formula	symmetry	case	functional	remark	calculated band gap [eV]	observed
Sm5Ir3	P4/ncc	-	r2SCAN	4f levels left out	0.0	-
Ti6O	P-31m	-	r2SCAN	-	0.0	-
strontium orthoarsenate	R-3m	-	HSE06	-	6.2	-
tetragonal scheelite BVO	I4_1/a	start: r²SCAN	GW (G0W0 from r²SCAN)	-	3.5	-
Cu5Au7	P4/mmm	-	r2SCAN	-	0.0	-
Ta3TeI7	P63mc	-	HSE06+D3	-	1.2	-
zirconium molybdate	P-3m1	-	G0W0 with spin-orbit coupling	-	5.2	-
thallium pyrovanadate	P-3m1	-	HSE06	-	3.2	-
WAl31	Pm-3m	-	r2SCAN	-	0.0	-
Hf2ZrN4	Cmcm	-	HSE06	-	0.7	-
wulfenite (lead(II) molybdate)	I4_1/a	-	HSE06	-	4.0	-
BaCa2O3	P-3m1	-	DD-RSH-CAM with spin-orbit coupling	-	5.2	-
Zn(IO3)(OH)	Cc	-	r²SCAN+rVV10	-	3.9	-
Mg2SnSiP4	I-4	-	HSE06	-	2.3	-
MgSi12O24	P1	without spin polarization	r2SCAN	-	3.4	-
Zn35MoO36	P3m1	-	HSE06	-	0.0	-
ScB3O6	C2	-	HSE06	-	6.2	-
mercury(II) metavanadate	Pbcn	-	HSE06	-	3.4	-
Ba8Zr7VO24	I4/mmm	-	r²SCAN0	-	4.0	-
spinel ZFO	-	-	HSE06	-	2.4	band gap = 1.92 eV (spinel)
Cd2ZnS3	Imm2	-	G0W0 with spin-orbit coupling	-	2.6	-
rhombohedral BaCeO3	R-3c	-	HSE06+D3	-	4.2	BaCeO3 (perovskite, Pnma): band gap = 3.2 eV
Zn2PN3	Cmc2_1	-	HSE06	-	4.2	optical gap = 3.7 eV (at an unstated temperature, by diffuse reflectance spectroscopy, on a powder)
Pb7Ga16SnTe16Se16	C2	-	HSEsol	-	1.8	-